Compound, Symmetry, Case, Functional, Remark, Result, expt.
rutile-type CaBr2, P42/mnm, +1% uniaxial strain along [110], DFT (PBE), -, mean atomic volume 34.8 Å3/atom, unstrained CaBr2 (Pnnm): volume = 32.74 Å³/atom (diffraction)
wurtzite tin carbide, -, -, HSE06@PBE, -, theoretical bandgap 1.73 eV, -
hexagonal AgAlO2 (silver aluminate), P6_3/mmc, +1.5% biaxial strain in the (0001) plane, DFT (r2SCAN), -, conduction-band effective mass 0.53 mₑ, -
MgAg, R-3m, -1.5% biaxial strain in the (0001) plane, DFT (LDA), -, out-of-plane strain normal to (0001) 0.826 %, -
tetragonal Na2Mn2CS, P4mm, -, SevenNet-l3i5 (machine-learned potential), doubtful: it relaxed to a cell whose proportions differ from the given one's by over 8%, heat of formation -0.32 eV per atom, -
GeSnSe4, -, "freestanding sheet, on the lattice of ZrSnSe4", DFT (PBEsol), -, electron affinity 5.80 eV, -
thortveitite-type indium germanate, C2/m, +2.4% biaxial strain in the (010) plane, PET-MAD-S 1.6 (machine-learned potential), -, total energy per atom referenced to zero strain 9.662 meV atom⁻¹; ⟨σ_∥⟩ (tension positive) 5.030 GPa, -
hexagonal NbWTe4, P-6m2, -3% biaxial strain in the (0001) plane, DFT (LDA), -, DOS within ~0.2 eV of E_F 0.686 states/eV per atom, -
bcc chromium, -, -, MEAM (force field), -, G_Hill 124.3 GPa; Young's modulus (Voigt–Reuss–Hill average) 306.6 GPa; elastic stiffness c11 344.1 GPa; elastic stiffness c12 115.1 GPa; elastic stiffness c44 131.3 GPa, "shear modulus = 115.3 GPa (bcc), Young's modulus = 279.1 GPa (isotropic), C11 = 339.8 GPa (bcc, 298 K), C12 = 67.8 GPa (bcc, single crystal, 298 K), C44 = 99 GPa (bcc, 298 K)"
InAs (indium arsenide), -, "+2.4% biaxial strain in the (111) plane, other dimensions held", GFN1-xTB (tight binding), without LO-TO splitting, highest-frequency Γ mode without LO–TO splitting 212 cm-1, "unstrained InAs (zinc blende, F-43m): highest zone-centre phonon = 217.3 cm⁻¹ (300 K, Raman)"
hexagonal Ta2NbC3, P-6m2, -3% uniaxial strain along [0001], DFT (r2SCAN), -, mass density 10.53 g/cm3; mean strain normal to the load axis 0.644 %, -
rock-salt strontium telluride, -, -, PBEsol0, -, theoretical bandgap 3.09 eV, smallest direct gap = 3.6 eV (optical spectroscopy)
triclinic Zr2Br5Cl3, P1, +1.2% biaxial strain in the (010) plane, PBE+D3(BJ), doubtful, conduction-band effective mass 3.20 mₑ, -
rhombohedral In2GaAlS6, R3, -, DFT (PBE), -, theoretical min. direct gap 1.208 eV, -
BaSrHf2O6, Fm-3m, +1.5% biaxial strain in the (001) plane, DFT (PBEsol), -, mean atomic volume 14.5 Å3/atom, -
tetragonal CrC (chromium monocarbide), I4/mmm, on the lattice of CrN, DFT (PBEsol), -, DOS within ~0.4 eV of E_F 1.093 states/eV per atom; largest atomic spin magnetic moment 0.123 μB, -
SrAg2Ge2, I4/mmm, -, DFT (PBEsol), -, DOS within ~0.2 eV of E_F 0.301 states/eV per atom, -
monoclinic Mo4S5Se3, Pm, -, HSE06@PBE, -, theoretical min. direct gap 1.651 eV, -
L10 PdFe, -, -, DFT (LDA), -, DOS within ~0.2 eV of E_F 0.654 states/eV per atom; average Fermi velocity 4.799 10⁵ m/s; spin polarization near the Fermi level -57.11 %; largest atomic spin magnetic moment 2.874 μB, "ordered moment = 3.01 μB (for Fe, extrapolated from room temperature to 0 K, by neutron diffraction)"
orthorhombic RuCo2NiSi8, Pmmm, +2.4% shear strain between [010] and [100], DFT (PBEsol), -, mean distance to the closest neighbouring atom 2.309 Å; shortest Ni nearest-neighbour distance 2.319 Å; longest Ni bond length in the first coordination shell 2.349 Å, -
ZrSnSSe3, P3m1, -1.2% biaxial strain in the (0001) plane, r²SCAN+D3(BJ), -, mean atomic volume 24.8 Å3/atom, -
tetragonal AsO2 (arsenic dioxide), P4_2/mnm, -, rVV10, -, DOS within ~0.2 eV of E_F 0.323 states/eV per atom, -
tetragonal ZrSiC2, P4/mmm, -, DFT (r2SCAN), -, DOS within ~0.2 eV of E_F 0.187 states/eV per atom; average Fermi velocity 7.247 10⁵ m/s, -
rhombohedral ZnSiN2 (zinc silicon nitride), R3m, -2.4% biaxial strain in the (0001) plane, DFT (PBEsol), without LO-TO splitting, highest-frequency Γ mode without LO–TO splitting 1029 cm-1, -
rhombohedral Al4InN5, R-3m, -, MACE-MPA-0 (machine-learned potential), without LO-TO splitting, highest-frequency Γ mode without LO–TO splitting 754 cm-1, -
tetragonal Mg3ZnO4, P4/mmm, -, optB86b-vdW, -, mean atomic volume 9.6 Å3/atom, -
tetragonal TaIrCo2, P4/mmm, -, r²SCAN+rVV10, -, mean atomic volume 12.8 Å3/atom, -
trigonal TiSnS4, P3m1, at 0.5 GPa, PBE+D3(BJ), -, volume change -1.406 %, -
tetragonal Ca4In2Mn2O11, P4/mmm, -, DFT (r2SCAN), not the ground state; doubtful: it includes the strain energy of another functional's geometry, heat of formation -2.29 eV per atom, -
rhombohedral CuSbOS, R3m, -, SevenNet-0 (machine-learned potential), -, B_0 49 GPa, -
alpha-silicon nitride, -, "-3% biaxial strain in the (0001) plane, other dimensions held", DFT (PBEsol), -, conduction-band effective mass 0.66 mₑ, "Si3N4 (amorphous): electron mass = 0.5 m_e (film, approximate value)"
ilmenite-type MnSnO3, R-3, -3% biaxial strain in the (0001) plane, hybrid DFT (HSE06), -, theoretical min. direct gap 2.309 eV; largest atomic spin magnetic moment 4.563 μB, -